{"compound": "scandium molybdenum silicide (Sc₂MoSi₂)", "space_group": "P4/mbm, tetragonal", "system": "(1 0 0) slab, film thickness 10.0 Å", "method": "r2SCAN", "surface energy σ [J m-2]": 2.33}
{"compound": "HfSSe", "system": "neutral antisite selenium on the hafnium sublattice (next to 2 S and 4 Se) in a sheet, simulation box of 36 atoms", "method": "LDA", "ionization potential [eV]": 6.22}
{"compound": "Al₅NAs₄", "space_group": "Cm, monoclinic", "system": "neutral fluorine interstitial, simulation box of 30 atoms", "method": "vdW-DF3-opt1", "calculated maximum gap around the Fermi energy [eV]": 1.063, "calculated HOMO-LUMO energy gap ΔE_HL [eV]": 0.000}
{"compound": "YFe2BSi", "space_group": "I4mm", "system": "(100) surface, 3.7 Å film", "method": "HISS", "remark": "doubtful: it includes the strain energy of another functional's geometry", "surface energy σ [J m-2]": 1.65}
{"compound": "Ag₃PS₄ (silver tetrathiophosphate)", "space_group": "Pmn2₁, orthorhombic", "system": "sulfur-site selenium (site 2 of 3), 1 in every 16 substituted", "lab value": "undoped Ag3PS4 (Pmn21): optical gap = 2.43 eV (at room temperature, by diffuse reflectance)", "method": "DD-r2SCANH", "calculated maximum gap around the Fermi energy [eV]": 2.342, "calculated HOMO-LUMO energy gap ΔE_HL [eV]": 2.342}
{"compound": "intermetallic MgLa₁₄Bi", "space_group": "P4/mmm, tetragonal", "system": "neutral lanthanum vacancy defect (site 2 of 5), supercell size: 32 atoms, reference: pure elements", "method": "PBEsol", "E_f [eV]": 1.59}
{"compound": "Rb2ReCl6", "space_group": "Fm-3m", "system": "neutral He interstitial, 36-atom cell, from the pure elements", "method": "PBEsol", "remark": "not the ground state", "E_f [eV]": 0.26}
{"compound": "Sc2InN3", "space_group": "P4/nmm", "system": "(100) surface, 9.6 Å film", "method": "PBEsol", "surface energy σ [J m-2]": 2.38}
{"compound": "intermetallic Au₅Sn", "space_group": "R32, rhombohedral", "system": "gold-site lithium (next to 10 Au and 2 Sn), 1 in every 20 substituted", "method": "SOGGA", "remark": "doubtful: it includes the strain energy of another functional's geometry", "substitution energy E_sub [eV]": -1.19}
{"compound": "(1 0 0) Sr₂SbBr surface", "space_group": "I4₁/amd, tetragonal", "system": "film thickness 9.7 Å", "method": "HISS+SOC", "calculated min. direct gap [eV]": 1.800}
{"compound": "CoTeI", "space_group": "C2/m, monoclinic", "system": "free-standing 2D crystal, 2-layer slab", "method": "LDA", "ionization potential [eV]": 4.77}
{"compound": "yttrium zirconium arsenide (YZrAs)", "space_group": "P4/nmm, tetragonal", "method": "PET-OMAD-S (machine-learned potential)", "elastic stiffness constant C44 [GPa]": 58.10, "Voigt-Reuss-Hill Poisson ratio ν_VRH": 0.257, "v_L (polycrystal) [km s⁻¹]": 4.984, "polycrystalline shear wave velocity [km s⁻¹]": 2.852, "elastic Debye temperature θ_D [K]": 338.9}